| formula | symmetry | theory | remark | result | lab value |
|---|---|---|---|---|---|
| monoclinic MgNi2O4 | P2/m, monoclinic | r2SCAN+U | - | largest site-resolved magnetic moment 1.70 Bohr magnetons; μ_0M_s 0.00 T; energy by which FM order is favored over the best competing order -5 meV per magnetic atom | - |
| tetragonal BaCo2Ge2 | I4/mmm, tetragonal | r2SCAN meta-GGA | - | largest site-resolved magnetic moment 1.30 Bohr magnetons; μ_0M_s 0.00 T; spin polarization ratio at the Fermi energy (absolute value) 0.00 %; energy by which FM order is favored over the best competing order -26 meV per magnetic atom | - |
| SrFeP2O7 | P21/c | r2SCAN+U | - | largest site-resolved magnetic moment 3.40 Bohr magnetons; μ_0M_s 0.00 T; energy by which FM order is favored over the best competing order -1 meV per magnetic atom | - |
| Fe2Sn3Sb | Fmm2 | r2SCAN meta-GGA | - | largest site-resolved magnetic moment 2.67 Bohr magnetons; μ_0M_s 0.46 T; spin polarization ratio at the Fermi energy (absolute value) 2 %; energy by which FM order is favored over the best competing order 5 meV per magnetic atom | - |
| rhombohedral Ba4Pb3Ti4Nb4O24 | R-3m, rhombohedral | r2SCAN meta-GGA | the magnetic order is undecided | largest site-resolved magnetic moment 0.10 Bohr magnetons; μ_0M_s 0.00 T; spin polarization ratio at the Fermi energy (absolute value) 18 %; energy by which FM order is favored over the best competing order 0.0 meV per magnetic atom | - |
| tetragonal Fe2OsBe2Si3 | P4/mmm, tetragonal | r2SCAN meta-GGA | - | largest site-resolved magnetic moment 0.82 Bohr magnetons; μ_0M_s 0.04 T; spin polarization ratio at the Fermi energy (absolute value) 44 %; energy by which FM order is favored over the best competing order 10.1 meV per magnetic atom | - |
| cubic Ta6CoSb | Pm-3, cubic | r2SCAN meta-GGA | - | largest site-resolved magnetic moment 1.73 Bohr magnetons; μ_0M_s 0.00 T; spin polarization ratio at the Fermi energy (absolute value) 0.00 %; energy by which FM order is favored over the best competing order -13 meV per magnetic atom | - |
| orthorhombic TlAgMn3Te4 | Ima2, orthorhombic | r2SCAN+rVV10 | - | largest site-resolved magnetic moment 4.28 Bohr magnetons; μ_0M_s 0.00 T; energy by which FM order is favored over the best competing order -250 meV per magnetic atom | - |
| orthorhombic Mn3GeO8 | Pmmm, orthorhombic | HSE06 hybrid DFT | - | largest site-resolved magnetic moment 2.56 Bohr magnetons; μ_0M_s 0.32 T; energy by which FM order is favored over the best competing order -18 meV per magnetic atom | - |
| cubic CoRu3Ga4 | Im-3m, cubic | r2SCAN meta-GGA | - | largest site-resolved magnetic moment 1.22 Bohr magnetons; μ_0M_s 0.00 T; spin polarization ratio at the Fermi energy (absolute value) 0.00 %; energy by which FM order is favored over the best competing order -97 meV per magnetic atom | - |
| orthorhombic CsNiO2 | Cmce, orthorhombic | r2SCAN+U | - | largest site-resolved magnetic moment 1.79 Bohr magnetons; μ_0M_s 0.00 T; energy by which FM order is favored over the best competing order -60 meV per magnetic atom | - |
| NaFePO4 | Pnma | r2SCAN+U | - | largest site-resolved magnetic moment 3.41 Bohr magnetons; μ_0M_s 0.00 T; energy by which FM order is favored over the best competing order -3 meV per magnetic atom | - |
| orthorhombic TaWO4 | Cmmm, orthorhombic | r2SCAN+U | - | largest site-resolved magnetic moment 1.46 Bohr magnetons; μ_0M_s 0.00 T; energy by which FM order is favored over the best competing order -131 meV per magnetic atom | - |
| monoclinic Tl2VO3 | P21/m, monoclinic | r2SCAN+U | the magnetic order is undecided | largest site-resolved magnetic moment 0.75 Bohr magnetons; μ_0M_s 0.10 T; energy by which FM order is favored over the best competing order 0.0 meV per magnetic atom | - |
| tetragonal Fe3Co2 | I4/mmm, tetragonal | r2SCAN meta-GGA | - | largest site-resolved magnetic moment 3.07 Bohr magnetons; μ_0M_s 2.50 T; spin polarization ratio at the Fermi energy (absolute value) 21 %; energy by which FM order is favored over the best competing order 181 meV per magnetic atom | Co0.4Fe0.6 (alloy): saturation magnetisation = 2.43 T (film, electrodeposited with boron reducer, annealed at 200 C) |
| CuO | Pbcm | r2SCAN+U | - | largest site-resolved magnetic moment 0.64 Bohr magnetons; μ_0M_s 0.00 T; energy by which FM order is favored over the best competing order -59 meV per magnetic atom | CuO (C2/c): ordered moment = 0.65 μB (for Cu) |
| cubic Fe5Co7Si4 | P-43m, cubic | r2SCAN meta-GGA | - | largest site-resolved magnetic moment 3.00 Bohr magnetons; μ_0M_s 1.54 T; spin polarization ratio at the Fermi energy (absolute value) 100 %; energy by which FM order is favored over the best competing order 249 meV per magnetic atom | - |
| rhombohedral Mn3FeSi4 | R3, rhombohedral | r2SCAN meta-GGA | - | largest site-resolved magnetic moment 2.11 Bohr magnetons; μ_0M_s 0.91 T; spin polarization ratio at the Fermi energy (absolute value) 53 %; energy by which FM order is favored over the best competing order 60 meV per magnetic atom | - |
| hexagonal Cr3CN2 | P-6m2, hexagonal | r2SCAN meta-GGA | the magnetic order is undecided | largest site-resolved magnetic moment 0.56 Bohr magnetons; μ_0M_s 0.32 T; spin polarization ratio at the Fermi energy (absolute value) 30 %; energy by which FM order is favored over the best competing order 3.2 meV per magnetic atom | - |
| tetragonal Sr6PbFe4O10Br4Cl2 | P-4m2, tetragonal | r2SCAN+U | - | largest site-resolved magnetic moment 3.77 Bohr magnetons; μ_0M_s 0.00 T; energy by which FM order is favored over the best competing order -295 meV per magnetic atom | - |
| trigonal Fe2GaAl2Te2 | P-3m1, trigonal | r2SCAN meta-GGA | the magnetic order is undecided | largest site-resolved magnetic moment 2.30 Bohr magnetons; μ_0M_s 0.00 T; spin polarization ratio at the Fermi energy (absolute value) 0.00 %; energy by which FM order is favored over the best competing order -1 meV per magnetic atom | - |
| rhombohedral CrBO3 | R-3c, rhombohedral | r2SCAN meta-GGA | - | largest site-resolved magnetic moment 2.44 Bohr magnetons; μ_0M_s 0.00 T; energy by which FM order is favored over the best competing order -3 meV per magnetic atom | - |
| monoclinic Fe5B2N2F10 | P21, monoclinic | r2SCAN+U | - | largest site-resolved magnetic moment 3.44 Bohr magnetons; μ_0M_s 0.00 T; energy by which FM order is favored over the best competing order -18 meV per magnetic atom | - |
| tetragonal WBO4 | I41/a, tetragonal | r2SCAN+U | - | largest site-resolved magnetic moment 0.53 Bohr magnetons; μ_0M_s 0.00 T; energy by which FM order is favored over the best competing order -7 meV per magnetic atom | - |
| pyrochlore Gd2Sn2O7 | - | r2SCAN meta-GGA | - | largest site-resolved magnetic moment 6.85 Bohr magnetons; μ_0M_s 0.00 T; energy by which FM order is favored over the best competing order -3 meV per magnetic atom | ordered moment = 6 μB (pyrochlore, for Gd, 0.1 K, powder neutron diffraction) |
| Ti2MnNi3Sb3 | Amm2 | r2SCAN meta-GGA | the magnetic order is undecided | largest site-resolved magnetic moment 3.95 Bohr magnetons; μ_0M_s 0.00 T; spin polarization ratio at the Fermi energy (absolute value) 0.00 %; energy by which FM order is favored over the best competing order 0.0 meV per magnetic atom | - |
| V4CN3 | P-6m2 | r2SCAN meta-GGA | the magnetic order is undecided | largest site-resolved magnetic moment 0.11 Bohr magnetons; μ_0M_s 0.11 T; spin polarization ratio at the Fermi energy (absolute value) 44 %; energy by which FM order is favored over the best competing order 2 meV per magnetic atom | - |
| orthorhombic SnIrO4 | Cmmm, orthorhombic | r2SCAN meta-GGA | - | largest site-resolved magnetic moment 0.42 Bohr magnetons; μ_0M_s 0.00 T; energy by which FM order is favored over the best competing order -6 meV per magnetic atom | - |
| tetragonal CuCrTiS4 | P4122, tetragonal | r2SCAN+rVV10 | - | largest site-resolved magnetic moment 2.69 Bohr magnetons; μ_0M_s 0.00 T; energy by which FM order is favored over the best competing order -5 meV per magnetic atom | - |
| Fe2BeAs2 | P21/m | r2SCAN meta-GGA | - | largest site-resolved magnetic moment 2.89 Bohr magnetons; μ_0M_s 0.00 T; spin polarization ratio at the Fermi energy (absolute value) 0.00 %; energy by which FM order is favored over the best competing order -131 meV per magnetic atom | - |
| cubic Lu3HfTe4 | Pm-3m, cubic | r2SCAN+rVV10 | - | largest site-resolved magnetic moment 0.71 Bohr magnetons; μ_0M_s 0.00 T; spin polarization ratio at the Fermi energy (absolute value) 0.00 %; energy by which FM order is favored over the best competing order -49 meV per magnetic atom | - |
| trigonal InCrTe2 | P-3m1, trigonal | r2SCAN meta-GGA | - | largest site-resolved magnetic moment 3.40 Bohr magnetons; μ_0M_s 0.00 T; spin polarization ratio at the Fermi energy (absolute value) 0.00 %; energy by which FM order is favored over the best competing order -11 meV per magnetic atom | - |